Computed values

At the GFN1-xTB (tight binding) level, AgCu8 in I4/mmm shows a volume per atom of 14 Å³/atom.
At the hybrid DFT (HSE06) level, chalcopyrite ZnGeP2 in I-42d (+1.2% biaxial strain in the (001) plane) shows a theoretical direct band gap of 1.918 eV. When unstrained ZnGeP2 (I-42d) is measured, the smallest direct gap is 2.34 eV (300 K, reflectance spectra).
According to B1WC, CdHgZn2Se4 in Cm, monoclinic has a theoretical direct band gap of 1.207 eV.
According to DFT (r2SCAN), Ca4N2HBr in R-3m, rhombohedral has a volume per atom of 18 Å³/atom.
According to DFT (r2SCAN), Ti3MoCu2 in P4/mmm, tetragonal has a ρ0λ along c of 13.83 10⁻¹⁶ Ω m².
According to DFT (r2SCAN), YScGaN3 in P3m1 (+0.5% uniaxial strain along [1-100]) has a volume per atom of 12 Å³/atom.
According to DFT-PBEsol, Sr2PtSe in R-3m, rhombohedral has a C13 of 36.65 GPa, a C33 of 71.36 GPa, a C44 of 35.87 GPa, an isotropic Poisson ratio (VRH) of 0.278, a longitudinal sound velocity vl (polycrystalline) of 3.510 km s⁻¹ and an aggregate shear-wave velocity VS of 1.947 km s⁻¹.
At the DFT (r2SCAN) level, Pt3Cu in P4/mmm, tetragonal (in the unit cell of Au3Cu) shows an in-plane ρλ product of 5.661 10⁻¹⁶ Ω m² and a ρ0λ along c of 7.141 10⁻¹⁶ Ω m².
According to HISS, MgCd2Se3 in Cmc21 has a volume per atom of 28 Å³/atom.
At the mBJ level, Be4TeS3 in Pm, monoclinic shows a theoretical band gap Eg of 2.5 eV.
According to DFT (LDA), Ga4AlPN3Sb in Cm, monoclinic (remark: doubtful: it includes the strain energy of another functional's geometry) has an energy relative to the composition-weighted average of Ga4AlP4Sb and Ga4AlN4Sb in their Imm2 forms of 87.44 meV/atom.
At the DFT (LDA) level, Cs2LaBiS4 in P2/m, monoclinic shows a hole eff. mass (directional harmonic avg.) of 0.504 mₑ.
At the hybrid DFT (HSE06) level, B4PAsSb2 in Pmm2 (remark: without LO-TO splitting) shows a top zone-centre optical mode of 727 cm-1.
At the TM level, HfSnO4 in P21/c, monoclinic shows a theoretical direct band gap of 2.716 eV.
At the DFT-PBEsol level, MgGa2Se3Te in P1, triclinic (remark: without LO-TO splitting) shows a top zone-centre optical mode of 277 cm-1.
According to PET-OMat-S (machine-learned potential), SnSi3Ge4 in Pm, monoclinic has a softest optical mode frequency at q = 0 (negative if unstable) of 67.79 cm-1.
According to DFT (LDA), Sr4O2SBr2 in C2/m, monoclinic (remark: doubtful: it includes the strain energy of another functional's geometry) has a heat of formation of -2.6 eV per atom.
According to DFT (r2SCAN), tetragonal SrMoO4 has a volume per atom of 15 Å³/atom. When it is measured, the volume is 14.71 Å³/atom (diffraction).
According to DFT (LDA), Zr5MoN6 in P-3m1 has a volume per atom of 11 Å³/atom.
According to vdW-DF-C09, MgZnO2 in Pmmn, orthorhombic (remark: doubtful: it includes the strain energy of another functional's geometry) has a heat of formation of -2.3 eV per atom.
According to SevenNet-l3i5 (machine-learned potential), Zr2CB in P4mm, tetragonal has a heat of formation of -0.6 eV per atom.
According to HISS+SOC, Rb2Na2HfS4 in C222, orthorhombic has a theoretical direct band gap of 4.319 eV and a hole eff. mass (directional harmonic avg.) of 1.780 mₑ.
According to rVV10, Mo3S3Se2Te in Cm, monoclinic (+1.5% (001) biaxial strain) (remark: without LO-TO splitting) has a top zone-centre optical mode of 392 cm-1.
According to hybrid DFT (HSE06), Ta2Si in I4/mcm, tetragonal (-3% (001) biaxial strain) (remark: without LO-TO splitting) has a top zone-centre optical mode of 455 cm-1.